DFT results

r2SCAN run on MgAl2SiAs4 [Cmcm] finished: bulk modulus B = 64 GPa
r2SCAN run on CaAl2Si2O8 [P-3c1, #165] finished: bulk modulus B = 105 GPa; vs observed: CaAl2Si2O8 (anorthite P-1): bulk modulus 81 GPa (single crystal, isothermal, K' fixed at 4, Al-Si order parameter 0.82, single-crystal X-ray diffraction)
r2SCAN+U run on PdRh3Mo2O12 [Cmm2] finished: bulk modulus B = 255 GPa
r2SCAN run on Zn3BeSe4 [I-42m, #121] finished: bulk modulus B = 69 GPa
r2SCAN run on Bi2O3 [Pa-3, #205] finished: bulk modulus B = 39 GPa; vs observed: Bi2O3 (alpha, monoclinic, P21/c): bulk modulus 85.4 GPa (powder, 300 K, high-pressure synchrotron XRD)
r2SCAN+rVV10 run on Ag2CdSiTe4 [I-42m, #121] finished: bulk modulus B = 48 GPa
r2SCAN run on Sr2Hf3O8 [C2/m, #12] finished: bulk modulus B = 119 GPa
r2SCAN+U run on MnAlAsO6 [P312] finished: bulk modulus B = 227 GPa